Within DFT-LDA, RuRhP (F-43m) is found to have a cell volume per atom of 13.5 Å³ per atom.
Al$_{3}$Te$_{2}$Se$_{2}$ (C2/m) (+1.5% biaxial strain in the (100) plane, other dimensions held) was studied in hybrid DFT (HSE06), where its calculated band gap equals 0.00 eV.
Within DFT-LDA, Sr3ZnS4 (P4/mmm) is found to have a heat of formation of -1.74 eV/atom.
Within BEEF-vdW, BaSrHf2O6 (R3m) (on the lattice of BaSrTi2O6) is found to have a m$_{e}$* of 0.47 m0.
Within DFT (r2SCAN), KCd$_{2}$Hg$_{2}$P$_{3}$ (R-3m) is found to have a density of 6.295 g cm⁻³, an average distance from each atom to its closest neighbor of 2.690 Å, a lattice constant a of 4.360 Å, a unit-cell parameter c of 36.43 Å and a P-site bond distance averaged over the first neighbor shell of 2.640 Å.
Within MS0, HfPSe (Immm) is found to have a density of electronic states g(E) within roughly 0.2 eV on either side of the Fermi level of 0.144 states/eV per atom.
Within r2SCANh, CdS (cadmium sulphide) (R3m) (at 6 GPa) is found to have a calculated band gap of 2.39 eV. In the lab, CdS (greenockite, P63mc) at ambient pressure shows a band gap of 2.4 eV.
In$_{8}$AlGaP$_{6}$Bi$_{4}$ (C2) (on the lattice of In8AlGaP6Sb4) was studied in DFT (r2SCAN), where its average distance from each atom to its closest neighbor equals 2.597 Å and its average distance from the Bi site to its 4 nearest neighbors equals 2.780 Å.
Y$_{2}$ScInN$_{4}$ (Pmm2) was studied in GW (G₀W₀@HSE06), where its calculated band gap equals 1.89 eV.
La$_{4}$SbSe$_{2}$S (Fmmm) was studied in WC, where its density of electronic states g(E) within roughly 0.4 eV on either side of the Fermi level equals 0.583 states/eV per atom.
Mn$_{2}$FeCo (Amm2) (+0.5% biaxial strain in the (001) plane) was studied in DFT (r2SCAN), where its lattice constant a equals 3.862 Å, its unit-cell parameter b equals 2.434 Å, its unit-cell parameter c equals 17.43 Å, its density equals 9.107 g cm⁻³, its average distance from each atom to its closest neighbor equals 2.336 Å and its minimum first-shell distance around Co equals 2.311 Å.
Within LAK, LaFe$_{2}$Ga (P6$_{3}$/mmc) (on the lattice of LaFe2Si) is found to have a density of electronic states g(E) within roughly 0.2 eV on either side of the Fermi level of 0.633 states/eV per atom, a spin polarization near the Fermi level of 8.13 % and a maximum site-projected spin moment of 2.552 Bohr magnetons.
h-TiAl$_{2}$ (at 6 GPa) was studied in hybrid DFT (HSE06), where its cell volume per atom equals 15.0 Å³ per atom. As measured, TiAl2 (Cmmm) at ambient pressure has a volume of 16.09 Å³/atom (diffraction).
Y$_{5}$AgIn$_{4}$ (P4/mmm) was studied in OFR2, where its density of electronic states g(E) within roughly 0.2 eV on either side of the Fermi level equals 0.676 states/eV per atom.
Within rVV10, CS$_{2}$ (carbon disulphide) (P4$_{2}$/mnm) (at 4 GPa) is found to have a lowest ω$_{opt}$(Γ) (< 0 if imaginary) of 89.43 cm⁻¹.
Within RS-DDH, Ag2BiSbO4 (C2) is found to have a calculated direct gap E$_{g}$,dir of 2.321 eV.